Computed values

Neutral N in an interstitial position in ordered Sr1.5Ca0.5Zn in P4/mmm (24-atom cell) was studied in EV93, where its density of states within about 0.4 eV of the Fermi level equals 0.780 states/eV per atom.

Zn3Cd3Sn5GeAs12 in P1 was studied in CAM-B3LYP (remark: doubtful: it includes the strain energy of another functional's geometry), where its energy of mixing from ZnCdGe2As4 and ZnCdSn2As4 in the P1 structure equals 4.657 meV/atom.

As substituting for Ge in BaMgAgGe2 in I-4m2 (1 in 10) was studied in r²SCAN, where its lattice constant a equals 4.582 Å, its lattice constant c equals 11.26 Å, its mean distance from the doped site to its 5 nearest neighbours equals 2.782 Å and its change in volume per atom equals 0.104 %.

Within HSE, Se4Ti3(110) surface in C2/m (13.3 Å film) is found to have a calculated band gap of 0.00 eV. In the lab, bulk Se4Ti3 (C2/m) shows a band gap of 0 eV (metallic, no gap).

Mg4RhSc5 in P4/mmm was studied in PET-OMAD-S (machine-learned potential), where its volume equals 21.3 Å³ per atom.

Within PET-OMat-S (machine-learned potential), SrCaRuCuZn6 in Cm is found to have a volume of 20.9 Å³ per atom.

Within rVV10, an atomically thin sheet of Mo3S3SeTe2 in Cm (2 layers) is found to have a cleavage energy of 0.52 J/m².

Within GGA-PBEsol, In3Al2Ga2P2As5 in Cm is found to have a volume of 24.2 Å³ per atom.

Ag4Au5 in I4/mmm was studied in r²SCAN, where its lattice constant a equals 8.743 Å and its lattice constant c equals 4.090 Å.

Within r²SCAN, a neutral Au-on-Pt antisite in PtAu4Ag in Cmmm (36-atom cell) is found to have a mean outward shift of the defect site's first shell of neighbours of 0.018 Å and a largest shift of a host atom of 0.035 Å.

Within HSEsol, a thin (001)-oriented layer of Al2Cr (about 12 Å thick, with In for the outermost Al) is found to have a net magnetic moment of 1.11 μB per atom.

Within Hartree-Fock, Na2UF6 in P-3 is found to have a largest spin moment on one atom of 1.718 μB.

Cl substituting for Te in AgAlTe2 in I-42d (1 in 16) was studied in r2SCAN+SOC (remark: doubtful: it includes the strain energy of another functional's geometry), where its substitution energy equals 0.78 eV.

Within TM, a neutral N vacancy defect in CNNbTa in P6_3mc (32-atom cell, from the pure elements) (remark: doubtful: it includes the strain energy of another functional's geometry) is found to have a formation energy of 2.60 eV.

The (100) surface of MgHf2In3 in Cmmm (6.2 Å film) was studied in r²SCAN, where its surface energy equals 1.48 J/m².

Within GAM, Ba2CuZn in P6_3/mmc is found to have a density of states within about 0.4 eV of the Fermi level of 0.871 states/eV per atom.